Compound; Symmetry; System; expt.; Theory; Remark; Result
NaBa2LaTi4O12; P-42m; on the lattice of NaPb2LaTi4O12; -; PBE; -; calculated E_gap 1.84 eV
AlBNP; P-6m2; -; -; r2SCAN+D3(BJ); -; "ρ_calc 2.202 g/cm^3; mean nearest-neighbor separation 1.819 angstrom; length of lattice vector a 3.150 angstrom; lattice parameter c 7.263 angstrom; average Al-site bond length (3 nearest neighbors) 1.819 angstrom"
NaAgO; I4/mmm; +2% strain applied along the [001] axis; -; HSE06@PBE; -; calculated E_gap 2.37 eV
Ce3Hg; I4/mmm; -; -; PET-OMat-S (machine-learned potential); -; volume 27.1 Å³ per atom
3R-WS2; R3m; sheared by +2.4% between the [1-100] and [0001] axes; unstrained WS2 (3R, R3m): optical gap 2.07 eV; LDA; -; calculated E_gap 0.78 eV
NbAs2; C2/m; -; volume 18.01 Å³/atom (295 K, diffraction); PBEsol; -; volume 17.7 Å³ per atom
α-SnO; -; (001) plane strained biaxially by +1%; -; rVV10; without LO-TO splitting; highest-frequency Γ mode without LO–TO splitting 412 cm-1
HfNb3Si4; Pm; -; -; PET-OMAD-S (machine-learned potential); -; lowest zone-center optical phonon frequency (negative if imaginary) 126.9 cm-1
Mg2CdPI2Cl; P4/mmm; -; -; PBE; -; "elastic constant C33 74.61 GPa; elastic constant C44 19.00 GPa"
Cu6S3SeTe2; P3m1; -; -; PET-OMat-S (machine-learned potential); -; formation enthalpy -0.12 eV/atom
TaNbO5; P21/m; +3.6% biaxial strain in the (001) plane; -; SevenNet-l3i5 (machine-learned potential); -; "E(ε) − E(0) 40.34 meV/atom; average of the two in-plane principal stresses (tension taken as positive) 12.62 GPa"
ZrPtS4; P2/m; -; -; PBE+D3(BJ); -; "length of lattice vector a 5.625 angstrom; unit-cell parameter b 3.611 angstrom; lattice parameter c 5.832 angstrom; ρ_calc 5.817 g/cm^3; mean nearest-neighbor separation 2.451 angstrom; cell angle beta (conventional cell) 92.89 degrees"
AlB2-type HfB2; -; -3% strain applied along the [0001] axis; -; PBEsol; -; lowest zone-center optical phonon frequency (negative if imaginary) 472.8 cm-1
Sr2FeO2I2; -; 2D sheet; -; PBEsol; -; "mean nearest-neighbor separation 2.547 angstrom; thickness d from the bottommost to the topmost atom 6.557 angstrom; length of lattice vector a 4.058 angstrom; average Fe-site bond length (4 nearest neighbors) 2.029 angstrom"
Cs2TiF6; P-3m1; -; -; PBE0; -; calculated E_gap 7.94 eV
PbSiGe2; P-4m2; lattice fixed to that of SnSiGe2; -; SevenNet-l3i5 (machine-learned potential); -; "elastic constant C44 22.13 GPa; ν (Hill average) 0.388; longitudinal wave speed c_L in a polycrystal 4.165 km/s; transverse sound velocity v_t of the polycrystalline aggregate 1.780 km/s; Debye temperature (elastic) 204.3 K"